cubic lanthanum pentanickel (F-43m)
functional: r2SCAN
volume: 14.0 Å³ per atom
measured: LaNi5 (P6/mmm): volume 14.46 Å³/atom (diffraction)

BaCu2ThSe4 (Cm)
functional: r2SCAN+rVV10
volume: 26.8 Å³ per atom

monoclinic bismuth trichloride (P2₁/c)
functional: HSE06
calculated least direct gap: 4.22 eV

Li3CaAsTe (Pmc21)
functional: r2SCAN
density: 3.44 g/cm³
energy above competing phases: 42 meV/atom
cohesive energy: 3.17 eV/atom